Crystal; Symmetry; lab value; Method; Result
alpha-nickel sulphide; -; formation enthalpy -92.8 kJ/mol, or -0.481 eV/atom (NiAs type, 298 K); r²SCAN; ΔHf -0.37 eV atom⁻¹
B2 HfRu; #221; volume 16.90 Å³/atom (diffraction); PBE+SOC; volume 17.0 Å3/atom
TaWN2; #44; -; GGA-PBEsol; "λ 0.613; electronic mean free path ℓ at 300 K 5.280 nm"
ScInN2; #166; -; r2SCAN+rVV10; hole effective mass mh* harmonically averaged over directions 0.421 m₀